First-principles data

crystal; space group; system; measured; method; remark; highest Γ-point phonon frequency [1/cm]
cubic indium arsenide; F-43m; ε_biax = +1.5% in the (110) plane; unstrained InAs (zinc blende, F-43m): highest zone-centre phonon = 218.7 cm⁻¹ (300 K, micro-Raman backscattering); PBEsol+D3(BJ)-ATM; without LO-TO splitting; 213